Simulation summary

SrPtSb$_2$O$_6$ (R3, No. 146) | DFT (PBEsol) | atomic volume: 15 Å^3/atom
Co$_5$Ga$_6$ (Immm, No. 71), uniaxial strain ε = +1% along [100] | r2SCAN meta-GGA | atomic volume: 12 Å^3/atom
MgIn$_2$SnN$_4$ (Pmm2, No. 25) | r2SCAN meta-GGA | atomic volume: 14 Å^3/atom
MnS2 (P63mc), -3.6% biaxial strain in the (0001) plane | optPBE-vdW | atomic volume: 18 Å^3/atom; vs experiment: unstrained MnS2 (Pa-3): volume 18.76 Å³/atom (diffraction)